Calculated properties

Calculations on rhombohedral VMo2CrO6 (R3) (at 8 GPa) with rMS-RPBEl yield a DOS within ~0.2 eV of E_F of 0.431 states/eV per atom.
Calculations on tetragonal Mg5S4Te (I-4m2) (-2% biaxial strain in the (001) plane) with MACE-MPA-0 (machine-learned potential) yield an energy difference ΔE with respect to the unstrained lattice of 2.894 meV per atom and an average in-plane normal stress (+ tensile, − compressive) of -0.946 GPa.
With v2-sregTM, we obtain for orthorhombic NbNi3 (Pmmn) (+2% uniaxial strain along [010]) a DOS within ~0.2 eV of E_F of 0.677 states/eV per atom.
Calculations on TaTiCN (Pmm2) with r2SCAN yield a dimensionless electron–phonon coupling λ_el-ph of 1.130 and an electron mean free path (EMFP) at 300 K of 1.615 nm.
With PBEsol, we obtain for hexagonal Ti6HfAl (P-6m2) (+0.5% biaxial strain in the (0001) plane) a DOS within ~0.2 eV of E_F of 0.910 states/eV per atom, an energy difference ΔE with respect to the unstrained lattice of 0.633 meV per atom and an average in-plane normal stress (+ tensile, − compressive) of 1.048 GPa.
With r2SCAN, we obtain for hexagonal Hf6PtAl2 (P-62m) a DOS within ~0.2 eV of E_F of 0.730 states/eV per atom.
With r2SCAN+D4, we obtain for orthorhombic ZnAlInO4 (Imma) a maximum phonon frequency at Γ (simulation cell) of 676.1 cm-1 and an energy relative to the composition-weighted average of ZnAl2O4 and ZnIn2O4 in their Fd-3m forms of 72.04 meV per atom.
With SCAN, we obtain for hexagonal W5MoN6 (P-62m) a DOS within ~0.4 eV of E_F of 0.516 states/eV per atom.
Calculations on trigonal MgAgCl3 (P-31m) with LDA yield a ΔE_f of -1.44 eV per atom.
With PBEsol+D3(BJ), we obtain for tetragonal CuGa2AsS2 (I-4m2) (+2% uniaxial strain along [100], other dimensions held) an energy difference ΔE with respect to the unstrained lattice of 3.318 meV per atom and a uniaxial tensile stress (negative in compression) of 2.805 GPa.
With r2SCAN, we obtain for tetragonal WRuAl2 (I4/mmm) (on the lattice of WRuNi2) a DOS within ~0.2 eV of E_F of 0.546 states/eV per atom, an average electron speed at the Fermi level of 6.637 10⁵ m/s, an isotropically averaged Drude plasma energy of 7.536 eV, an ab-plane unscreened plasma frequency of 7.768 eV, a ħω_p,c of 7.049 eV and a (ρλ)_avg over directions of 6.366 10⁻¹⁶ Ω m².
With SevenNet-0+D3(BJ) (machine-learned potential), we obtain for monoclinic CdAsO2Cl (P21/m) a ΔE_f of -1.25 eV per atom.
Calculations on LaAgSe2 (P2/m) with PET-OMat-S (machine-learned potential) yield an atomic volume of 29.2 A^3/atom.
With MS-B86bl, we obtain for monoclinic Cu4AlGaS6 (Cm) (-1.2% biaxial strain in the (001) plane) a DOS within ~0.4 eV of E_F of 0.509 states/eV per atom.
Calculations on wurtzite indium arsenide (P63mc) (-1% uniaxial strain along [11-20]) with r2SCAN yield an atomic volume of 28.4 A^3/atom. Measurements on unstrained InAs (F-43m) find a volume of 27.79 Å³/atom (diffraction).
Calculations on NiCu2Sn (P4/mmm) with r2SCAN yield a ΔE_f of -0.01 eV per atom. Experimentally, NiCu2Sn (alloy, Fm-3m) has a formation enthalpy of -56.39 kJ/mol (298 K, tin solution drop calorimetry).